Computed values

Formula, Space group, System, Theory, Remark, Result, experiment
hexagonal molybdenum disilicide, -, -, r²SCAN, -, calculated bandgap 0.16 eV, -
MnNi₃, Pm3̄m, (110) plane strained biaxially by -1.6%, MEAM (force field), -, volume 11.1 Å³/atom, unstrained MnNi3 (Pm-3m): volume = 11.60 Å³/atom (diffraction)
antiperovskite Ca₃SnO, Pm3̄m, +4.5% shear deformation between [001] and [110], SevenNet-l3i5 (machine-learned potential), without LO-TO splitting, highest-frequency Γ mode without LO–TO splitting 284 1/cm, -
MgMn₆Sn₆, P6/mmm, -, RPBE, doubtful: it includes the strain energy of another functional's geometry, formation energy per atom 0.04 eV per atom, -
Nb₄TaC₂N₃, P6̄m2, -, PBEsol, -, formation energy per atom -0.94 eV per atom, -
Sc₂GaAlO₆, P6̄m2, at p = 16 GPa, GW (G0W0 from PBE), -, calculated bandgap 5.91 eV, -
ZrTaNb₂N₄, P6̄m2, [0001] axis strained uniaxially by -3%, rev-vdW-DF2, -, volume 10.8 Å³/atom, -
Ga₂AlAs₂Sb, Imm2, [100] axis strained uniaxially by -0.75%, r²SCAN, -, largest Ga–ligand distance in the first coordination shell 2.602 Å; mean transverse normal strain 0.171 %, -
orthorhombic tridymite (silica), C222₁, [100] axis strained uniaxially by +1.5%, PBE+D3(BJ), -, E_strained − E_unstrained 0.233 meV per atom; uniaxial tensile stress (negative in compression) 0.831 GPa, -
anatase titanium dioxide, I4₁/amd, (100) plane strained biaxially by -1.6%, PBE, -, calculated minimum direct energy gap 2.411 eV, "unstrained TiO2 (anatase, I41/amd): smallest direct gap = 3.5 eV"
Te2MoO9, Cmmm, -, PET-OMat-S (machine-learned potential), -, lowest q = 0 optical phonon frequency ν_opt (minus sign if imaginary) -334.6 1/cm, -
Pb₃SrNb₂O₉, P3̄m1, constrained to the Ba₃SrNb₂O₉ lattice, PBEsol, -, mean NN distance 2.105 Å; average first-shell bond length around the Pb site 2.846 Å, -
Sn₅GeSi₄, Imm2, -, HSE06@PBE, -, calculated bandgap 0.92 eV, -
Cd₂SeTe, P3m1, "ε_biax = +3% in the (0001) plane, all other strains zero", PBE, doubtful: the gap is so narrow that the bands may be crossed or inverted, calculated bandgap 0.12 eV, -
SrSbBr, Fmmm, -, r²SCAN, -, density of electronic states g(E) within roughly 0.2 eV on either side of the Fermi level 0.517 states/eV per atom, -
Li₂CuIn, Fm3̄m, -, PBEsol+D3(BJ), -, density of electronic states g(E) within roughly 0.2 eV on either side of the Fermi level 0.279 states/eV per atom; mean Fermi velocity ⟨v_F⟩ 10.93 10⁵ m/s, -
La₄Y₂O₉, C2/m, at p = 15 GPa, PBEsol, -, volume 13.6 Å³/atom, -
tungsten trioxide, Cmcm, +3% shear deformation between [001] and [100], r²SCAN, doubtful, hole effective mass (harmonic mean over directions) 1.571 m_0, -
lanthanum ferrite, Pnma, (010) plane strained biaxially by +1.5%, PBEsol, -, unit-cell parameter a 5.467 Å; cell length b 7.533 Å; cell parameter along the c axis 5.529 Å; theoretical density 7.081 g/cm3; mean NN distance 2.038 Å; shortest center-to-vertex distance in the Fe coordination polyhedron 1.915 Å, "LaFeO3 (Pnma): a = 5.565, b = 7.853, c = 5.555 Å (275 K, diffraction, on the paper's own axes); unstrained LaFeO3 (orthorhombic perovskite, Pbnm setting, Pnma): density = 6.656 g/cm³ (X-ray density)"
LuSc₃Ga₂Al₂O₁₂, R3, [0001] axis strained uniaxially by -1.2%, SevenNet-0 (machine-learned potential), -, lowest q = 0 optical phonon frequency ν_opt (minus sign if imaginary) 114.8 1/cm, -
Cs₂CdSe₂O₆, R3̄m, (101̄0) plane strained biaxially by +0.75%, LDA, doubtful, hole effective mass (harmonic mean over directions) 1.883 m_0, -
YGaN₂, P4/mmm, -, SevenNet-0 (machine-learned potential), -, volume 12.7 Å³/atom, -
GeTiO4, F-43m, -, rigid-ion Morse (force field), -, K_0 103 GPa, -
ZrNbN₂, Pmmn, -, LAK, doubtful: it includes the strain energy of another functional's geometry, energy difference ΔE with respect to the Pmma ordered configuration -22.49 meV per atom, -
Cu₂AlSe₂, I4/mmm, -, PET-OMat-S (machine-learned potential), -, volume 18.0 Å³/atom, -
Rb2PdC2, P-3m1, +1.5% biaxial strain in the (0001) plane, PBE, -, E_strained − E_unstrained 1.513 meV per atom; ⟨σ_∥⟩ (tension positive) 0.657 GPa, -
HZO, Pmmn, at p = 8 GPa, HSE06@PBE, -, calculated minimum direct energy gap 6.320 eV, -
Pt3Ni4Ge3Si, P3m1, "+1.6% biaxial strain in the (0001) plane, other dimensions held", PBEsol, -, density of electronic states g(E) within roughly 0.4 eV on either side of the Fermi level 0.469 states/eV per atom; E_strained − E_unstrained 8.808 meV per atom; ⟨σ_∥⟩ (tension positive) 6.239 GPa, -
HfTi₂C₂N, P3̄m1, -, PET-OMAD-S (machine-learned potential), -, lowest q = 0 optical phonon frequency ν_opt (minus sign if imaginary) 160.2 1/cm, -
hafnium silicate, P2₁/c, constrained to the GeSiO₄ lattice, PBE0@PBE, -, calculated bandgap 6.37 eV, unstrained HfSiO4 (amorphous): band gap = 6.0 eV
Fe₇Co₆Ni, P2/m, -, PET-OMat-S (machine-learned potential), -, lowest q = 0 optical phonon frequency ν_opt (minus sign if imaginary) 84.76 1/cm, -
NiAs-type nickel(II) sulfide, -, (0001) plane strained biaxially by +1.2%, r²SCAN, -, lowest q = 0 optical phonon frequency ν_opt (minus sign if imaginary) 84.42 1/cm, -